Calculated properties

BiCuSeO (space group P4/nmm)
functional: PET-OMat-S (machine-learned potential)
volume: 17.7 Å³ per atom

Ba<sub>2</sub>FeNbO<sub>6</sub> (space group I4/mmm)
functional: PBEsol
volume: 13.2 Å³ per atom

SbGaAlP<sub>3</sub> (space group P3m1)
functional: PBEsol
volume: 23.2 Å³ per atom

Ga<sub>4</sub>PAsSb<sub>2</sub> (space group Cm)
functional: SevenNet-0 (machine-learned potential)
volume: 25.7 Å³ per atom

Li7Mn4RhO12 (space group C2)
functional: PBEsol
volume: 8.6 Å³ per atom

demicheleite-(Br) (BiSBr) (space group Pnma), -2.4% [001] uniaxial strain
functional: PBE+D3(BJ)
volume: 26.5 Å³ per atom
observed: unstrained BiSBr (Pnma): volume = 26.00 Å³/atom (diffraction)

Zn<sub>5</sub>S<sub>2</sub>SeTe<sub>2</sub> (space group Imm2)
functional: PBE
volume: 24.4 Å³ per atom

KNa<sub>2</sub>Cl<sub>3</sub> (space group Immm)
functional: PET-OMAD-S (machine-learned potential)
volume: 25.0 Å³ per atom

Lu<sub>2</sub>RhCoC<sub>2</sub> (space group Pmmm), -1.5% equibiaxial strain in (100)
functional: PBEsol
volume: 14.0 Å³ per atom

SnCoH<sub>3</sub> (space group Cmcm)
functional: MACE-MPA-0 (machine-learned potential)
volume: 11.9 Å³ per atom

In<sub>2</sub>O (space group Pn-3m)
functional: MS2
volume: 20.9 Å³ per atom

ordered Ge<sub>0.5</sub>Si<sub>0.5</sub>O<sub>2</sub> (space group Cc), -0.8% equibiaxial strain in (001)
functional: revPBE
volume: 15.5 Å³ per atom